First-principles data

## MgZnGe$_2$O$_6$ (R3), neutral Mg self-interstitial (Mg$_{\mathrm{i}}$), supercell size: 40 atoms
HSE06@PBE results
calculated largest energy gap near the Fermi level: 3.679 eV
calculated occupied-unoccupied gap: 1.321 eV

## ordered PbS$_{0.5}$Se$_{0.5}$ (R$\bar{3}$m), neutral antisite S on the Pb sublattice (S$_{\mathrm{Pb}}$), supercell size: 28 atoms
DFT-LDA results
remark: doubtful
calculated largest energy gap near the Fermi level: 0.229 eV
experiment: undoped PbS0.5Se0.5 (alloy, Fm-3m): band gap 0.33 eV (300 K)

## BZO (Cmmm), In-for-Zr substitution (In$_{\mathrm{Zr}}$), doped with 16.7% indium and biaxially strained by +0.8% in the (110) plane
GGA-PBE results
calculated largest energy gap near the Fermi level: 3.545 eV
calculated occupied-unoccupied gap: 0.000 eV
experiment: undoped BaZrO3 (cubic perovskite, Pm-3m): band gap 5.3 eV

## HfSnS$_4$ (P$\bar{3}$m1), neutral vacant Hf site (Vac$_{\mathrm{Hf}}$), supercell size: 24 atoms
PBE0 results
remark: doubtful: the moment doesn't fit the electron count, so bands are partly filled on this k-mesh
calculated largest energy gap near the Fermi level: 0.977 eV
calculated occupied-unoccupied gap: 0.000 eV
net spin magnetization integrated over the cell: 1 μB
maximum local spin moment: 0.127 μB

## Ge3SiO8 (C2/m), neutral Ge vacancy (site 1 of 2), 48-atom cell
HSE results
calculated largest energy gap near the Fermi level: 2.257 eV
calculated occupied-unoccupied gap: 1.466 eV
net spin magnetization integrated over the cell: 4 μB
maximum local spin moment: 0.667 μB

## CdMgS2 (P3m1), neutral O interstitial, 36-atom cell
PBE+D3(BJ) results
calculated largest energy gap near the Fermi level: 1.908 eV
calculated occupied-unoccupied gap: 1.908 eV

## Zr$_4$Co$_4$BiSb$_3$ (P$\bar{4}$3m)
GGA-PBE results
calculated largest energy gap near the Fermi level: 1.018 eV
calculated occupied-unoccupied gap: 1.018 eV

## Na$_2$MgSe$_2$ (Ibam), As-for-Se substitution (As$_{\mathrm{Se}}$), substituted fraction x = 1/12
TPSS results
calculated largest energy gap near the Fermi level: 1.436 eV
calculated occupied-unoccupied gap: 0.370 eV

## WMoSe2S2 (P-6m2), Ta substituting for W, 1 in 4
r²SCAN+rVV10 results
calculated largest energy gap near the Fermi level: 0.729 eV
calculated occupied-unoccupied gap: 0.000 eV
experiment: WMoSe2S2 (alloy, P63/mmc): optical gap 1.74 eV (nanostructure, UV-Vis absorbance)

## GaAlGeO$_5$ (Pc), neutral vacant Al site (Vac$_{\mathrm{Al}}$) (5-fold site), supercell size: 32 atoms
r²SCAN results
calculated largest energy gap near the Fermi level: 2.416 eV
calculated occupied-unoccupied gap: 0.244 eV

## Ga$_3$Al$_2$P$_4$As (Imm2)
optB88-vdW results
calculated largest energy gap near the Fermi level: 1.477 eV
calculated occupied-unoccupied gap: 1.477 eV

## GeO2 (Cmmm), under +0.75% of biaxial strain in the (110) plane
PBE0 results
calculated largest energy gap near the Fermi level: 3.601 eV
calculated occupied-unoccupied gap: 3.601 eV
experiment: unstrained GeO2 (rutile, P42/mnm): band gap 4.68 eV

## ZrSi$_2$N$_4$ (Pm), neutral Si self-interstitial (Si$_{\mathrm{i}}$), supercell size: 28 atoms
GFN1-xTB (tight binding) results
remark: doubtful
calculated largest energy gap near the Fermi level: 0.634 eV

## ordered Ge$_{1.5}$Si$_{1.5}$N$_4$ (P$\bar{6}$)
HSE06+D3(BJ) results
calculated largest energy gap near the Fermi level: 4.837 eV
calculated occupied-unoccupied gap: 4.837 eV

## ReAg2Cl6 (R-3), neutral Ag-on-Re antisite, 36-atom cell
HSE results
remark: not the ground state; doubtful
calculated largest energy gap near the Fermi level: 1.159 eV

## CdAlGaS$_4$ (P2), Bi-for-Cd substitution (Bi$_{\mathrm{Cd}}$) (site 2 of 2), substituted fraction x = 1/4
GGA-PBE results
calculated largest energy gap near the Fermi level: 1.277 eV
calculated occupied-unoccupied gap: 0.000 eV